Formula	Space group	System	Method	Average volume per atom [Å³/atom]	experiment
Au2 Hf1	I4/mmm	-	PET-OMAD-S (machine-learned potential)	17.9	-
Si2 Sn1	I4/mmm	under 3 GPa pressure	PET-OMat-S (machine-learned potential)	18.9	-
O8 Sn3 Ti1	P2	-	PET-OMat-S (machine-learned potential)	11.9	-
Co1 Cu1 Ni2	P2/m	-	DFT-PBEsol	10.6	-
TlAuSe	P4/mmm	at 15 GPa	PW91	23.8	-
β-KP2BiSe6	-	-	PET-OMat-S (machine-learned potential)	29.2	volume = 27.13 Å³/atom (diffraction)
Mg3 O4 Zn1	C2/m	ordered C2/m structure with 46% unlike-atom pairs	RPBE	10.2	-
Ni1 S1	P42/mmc	-	PET-OMat-S (machine-learned potential)	15.8	Ni1 S1 (R3m): volume = 14.02 Å³/atom (diffraction)
C4 Ge1 Si5	R3m	-	DFT-PBEsol	12.2	-
CaCu5-type YCo5	-	-	PET-OMat-S (machine-learned potential)	13.7	volume = 14.06 Å³/atom (diffraction)
Hf1 Nb1 Si4 W2	Pmm2	-	DFT-PBE	16.0	-
Ni1 Pd1	P4/nmm	-	PET-OMat-S (machine-learned potential)	13.1	-
Ga2 S2 Te1	I41md	-	DFT-PBEsol	25.1	-
CsCl-type TiZn	-	-	DFT-PBE	15.5	-
Ni5 O8 Re1	Cm	-	PBE+U	11.1	-
Mn3S4	Fd-3m	-	DFT-PBE	17.7	-